Computed values

When rhombohedral Cu<sub>3</sub>VSeS<sub>3</sub> in R3m (under biaxial strain of +1.5% in the (0001) plane) is calculated with r2SCAN, the calculated minimum direct band gap is 1.460 eV.
When monoclinic InCl<sub>3</sub> (indium(III) chloride) in P2<sub>1</sub>/c is calculated with PBE0, the calculated minimum direct band gap is 5.089 eV.
When trigonal ZrSn<sub>2</sub>S<sub>3</sub>Se<sub>3</sub> in P3m1 is calculated with HSE06, the calculated minimum direct band gap is 1.645 eV.
We ran PBE0@PBE on trigonal YLuO<sub>3</sub> in P3m1 (-3% equibiaxial strain in (0001), other strain components zero) and found that its calculated minimum direct band gap is 7.049 eV.
We ran HSE06@PBE on a sheet of Sn2PtS2Se4 (+1.6% biaxial strain in its plane) and found that its calculated minimum direct band gap is 1.970 eV.
When Ta2O5 in Cm is calculated with PBEsol, the calculated minimum direct band gap is 2.971 eV. As measured, Ta2O5 (Amm2) has a band gap of 4.0 eV (powder, diffuse reflectance).
When scheelite-type zirconium silicate is calculated with PBEsol, the calculated minimum direct band gap is 4.320 eV.
When ferroelectric orthorhombic hafnium oxide (under biaxial strain of +2% in the (001) plane) is calculated with HSE06@PBE, the calculated minimum direct band gap is 6.565 eV. Experiment gives unstrained HfO2 (phase not stated) a smallest direct gap of 5.9 eV.
When orthorhombic LiC in Immm (-2.25% equibiaxial strain in (100), other strain components zero) is calculated with PBEsol, the calculated minimum direct band gap is 3.445 eV.
When tetragonal SrTi<sub>2</sub>GeO<sub>6</sub> in P4/mmm (under 4 GPa) is calculated with B3LYP, the calculated minimum direct band gap is 3.950 eV.
We ran GW (G₀W₀@PBEsol) on B1 lead sulfide (+0.8% uniaxial strain parallel to [001]) and found that its calculated minimum direct band gap is 0.773 eV. As measured, unstrained PbS (rocksalt, Fm-3m) has a smallest direct gap of 0.41 eV (300 K, direct).
When Y2CdS4 in Fd-3m (at 1.5 GPa) is calculated with HSE06@PBE, the calculated minimum direct band gap is 2.052 eV.
We ran HSE06@PBE on wurtzite GeC in P63mc (at 3 GPa) and found that its calculated minimum direct band gap is 4.093 eV.
We ran GW (G₀W₀@PBE) on orthorhombic KNO<sub>2</sub> (potassium nitrite) in Imm2 and found that its calculated minimum direct band gap is 6.987 eV.
We ran PBEsol on orthorhombic ZnIn<sub>2</sub>O<sub>4</sub> (zinc indate) in Pnma (under 3 GPa) and found that its calculated minimum direct band gap is 0.763 eV.
When 51R-silicon carbide (-0.75% uniaxial strain parallel to [0001]) is calculated with r2SCANh, the calculated minimum direct band gap is 4.144 eV. Experimentally, unstrained SiC (cubic, F-43m) has a smallest direct gap of 6.0 eV (300 K).
When orthorhombic SnSi<sub>3</sub>Ge<sub>4</sub> in Pmm2 is calculated with PBE, the calculated minimum direct band gap is 0.341 eV.
We ran PBE on tetragonal WMoO<sub>6</sub> in P4mm (under 3 GPa) and found that its calculated minimum direct band gap is 0.202 eV.
We ran B3LYP on monoclinic SnSi<sub>2</sub>O<sub>6</sub> in C2/c and found that its calculated minimum direct band gap is 5.546 eV.
When rock salt calcium selenide (+2.4% uniaxial strain parallel to [111]) is calculated with GW (G₀W₀@PBE), the calculated minimum direct band gap is 4.574 eV. In the lab, unstrained CaSe (NaCl type, Fm-3m) shows a smallest direct gap of 4.9 eV (single crystal, 2 K, direct gap at X point).
We ran HSE06@PBE on wurtzite InP in P63mc (-2% biaxial strain in the (11-20) plane) and found that its calculated minimum direct band gap is 1.525 eV. Experimentally, InP (P63mc) has a band gap of 1.42 eV (nanostructure, 300 K, photoluminescence).
We ran HSE06@PBE on trigonal Ga<sub>4</sub>TeSe<sub>3</sub> in P-3m1 (shear strain of +4.5% between the [11-20] and [0001] directions) and found that its calculated minimum direct band gap is 1.300 eV.
When trigonal ZnSiN<sub>2</sub> (zinc silicon nitride) in P3m1 is calculated with B3LYP, the calculated minimum direct band gap is 2.486 eV.
When trigonal GeBi<sub>3</sub>InTe<sub>7</sub> in P3m1 (under 2 GPa) is calculated with HSE06@PBE, the calculated minimum direct band gap is 0.790 eV.
We ran LDA on ZrGeSi2O8 in C2/m (+1.6% biaxial strain in the (001) plane) and found that its calculated minimum direct band gap is 2.792 eV.
When rhombohedral Ba<sub>2</sub>NBr in R-3m is calculated with GLLB-SC, the calculated minimum direct band gap is 2.677 eV.
When hexagonal GeSiC<sub>2</sub> in P-6m2 (-1% uniaxial strain parallel to [0001]) is calculated with HSE06@PBE, the calculated minimum direct band gap is 2.303 eV.
We ran r2SCAN on tetragonal BaCaHf<sub>2</sub>O<sub>6</sub> in P4/mmm and found that its calculated minimum direct band gap is 4.500 eV.
We ran HSE06@PBE on chalcopyrite ZnSiAs2 in I-42d (-1% biaxial strain in the (100) plane) and found that its calculated minimum direct band gap is 1.656 eV. As measured, unstrained ZnSiAs2 (I-42d) has a smallest direct gap of 2.12 eV (300 K, reflectance spectra).
When tetragonal perovskite lead titanate is calculated with HSE06, the calculated minimum direct band gap is 3.909 eV.
When cubic LiScCo<sub>4</sub>Se<sub>8</sub> in F-43m is calculated with PBEsol, the calculated minimum direct band gap is 0.553 eV.
When CsCl-type cesium auride in Pm-3m (under 4 GPa) is calculated with LDA, the calculated minimum direct band gap is 1.082 eV.